Simulation summary

compound & symmetry & system & functional & result & experiment \\
\hline
D022 Al₃Nb & I4/mmm & under uniaxial strain of +1.2% in the [001] direction & SevenNet-0 (machine-learned potential) & energy relative to the unstrained structure 0.955 meV/atom; tension-positive uniaxial stress 1.624 GPa & - \\
ThMn12-type TiBe₁₂ & - & - & DFT-PBE & DOS within ~0.4 eV of E_F 0.220 states/eV per atom & - \\
tetragonal Al₂GaInP₄ & P4̄m2 & - & DFT-r2SCAN & VRH shear modulus G 47.75 GPa; Young's modulus (Voigt–Reuss–Hill average) 120.5 GPa; elastic stiffness coefficient c11 159.3 GPa; elastic stiffness coefficient c12 33.35 GPa; elastic stiffness coefficient c13 61.74 GPa & - \\
ilmenite TiMgO₃ & - & under 2.5 GPa & rigid-ion Morse (force field) & lowest optical phonon frequency at Γ (imaginary shown as negative) 223.1 cm^-1 & - \\
hexagonal HgO & - & - & DFT (LDA) & computed bandgap 1.37 eV & HgO (montroydite, Pnma): band gap = 1.9 eV \\
hexagonal ordered Ta₀.₈Nb₀.₂N & P6̄m2 & - & DFT-r2SCAN & a 2.943 Å; c 14.43 Å; mass per unit volume 13.60 g/cm3; average nearest-neighbour interatomic distance 2.227 Å & - \\
tetragonal SnZrBa₂O₆ & P4/mmm & - & WC & computed bandgap 1.86 eV & BaZr0.5Sn0.5O3 (alloy, Pm-3m): band gap = 4.2 eV (UV-vis diffuse reflectance at room temperature) \\
Cr2TaNbO8 & Amm2 & - & PBE+U & volume per atom 11.3 Å³/atom & - \\
NiZnInBi & P3m1 & +0.5% biaxial strain in the (0001) plane & SCAN & DOS within ~0.2 eV of E_F 0.374 states/eV per atom; average v_F 8.182 10⁵ m/s & - \\
monoclinic ordered Sn₀.₃₇₅Si₀.₁₂₅Ge₀.₅ & Cm & - & DFT-PBE & volume per atom 27.8 Å³/atom & - \\
rhombohedral ordered CdSe₀.₄Te₀.₆ & R3m & under +1.12% shear between [11̄00] and [112̄0] & bond-order (force field) & energy relative to the unstrained structure 0.229 meV/atom; τ_shear 0.220 GPa & - \\
orthorhombic Ti₈CN₃ & C222 & biaxial ε_∥ = +3.6%, (001) plane & DFT-PBEsol & volume per atom 13.1 Å³/atom & - \\